Computed values

Crystal	Symmetry	System	Method	Result	experiment
C4Ta3Zr	R-3m, No. 166	neutral V_Ta defect (site 1 of 2), 32-site supercell, all Δμ = 0 relative to the elemental phases	PET-OMAD-S (machine-learned potential)	E_form 5.83 eV	-
Fe4Pd2Pt3 (001) surface	C2/m, No. 12	film 7.7 angstroms in thickness	HSE12s	electronic density of states near the Fermi level (within about 0.2 eV) 0.325 states/eV per atom; spin polarization near EF -22.20 %; largest single-site spin moment (m_max) 3.688 μ_B	-
CuAl2-type NiTa2	I4/mcm, No. 140	-	DFT (r2SCAN)	a 6.195 Å; unit-cell edge length c 4.843 Å	a = 6.216, c = 4.872 Å (diffraction)
Br4CoRh3Te4	R3m, No. 160	-	rVV10	hole effective mass mh* harmonically averaged over directions 1.016 m_0; Hill-averaged shear modulus GH 15.64 GPa; E_VRH 40.94 GPa; C11 88.64 GPa; C12 35.12 GPa; C13 17.06 GPa	-